Simulation summary

formula, symmetry, system, method, remark, volume [Å³ per atom], experiment
trigonal In₂Ga₂SSe₃, "P3m1, No. 156", -2% biaxial strain parallel to (0001), MACE-MPA-0+D3(BJ) (machine-learned potential), -, 26, -
orthorhombic In₂AlP₂Sb, "Imm2, No. 44", -, r2SCAN, -, 27, -
rhombohedral VRuO₃, "R3c, No. 161", -, PBEsol, -, 10, -
WMoCo3Ru3, P-6m2, at 20 GPa, PET-OMAD-S (machine-learned potential), -, 12, -
orthorhombic FeCoPtNi, "Pmmm, No. 47", uniaxial strain ε = -1.5% along [010], PBEsol, -, 12, -
rhombohedral CaB₂SnO₆, "R-3, No. 148", under 6 GPa, PBEsol, -, 11, CaB2SnO6 (R-3) at ambient pressure: volume 10.96 Å³/atom (diffraction)
trigonal GeSi₃O₈, "P312, No. 149", "P312 site ordering, fraction of unlike pairs = 38%", rigid-ion Morse (force field), -, 18, -
trigonal CdMn₃Te₄, "P-3m1, No. 164", -, PBE, not the ground state, 24, -
monoclinic Pt₃NiGeSi₃, "Pm, No. 6", -, PBEsol, -, 15, -
cubic Mo₆PtAl, "Pm-3, No. 200", -, PBEsol, -, 15, -
Ba2Hf2O5S, Pmmm, at 12 GPa, PBE, -, 15, -
gamma-CuI, F-43m, -, PBEsol, -, 26, volume 29.08 Å³/atom (diffraction)
Mg2Cd3S4Se, R3m, -, SevenNet-0 (machine-learned potential), -, 26, -
Y3Sc4N7, R-3m, R-3m order with 14% unlike pairs, PBEsol, -, 12, -
rhombohedral SrAl₂HfO₆, "R32, No. 155", -, PBE, -, 11, -
rhombohedral Zr₂V₃N₅, "R-3m, No. 166", -, PBE, -, 10, -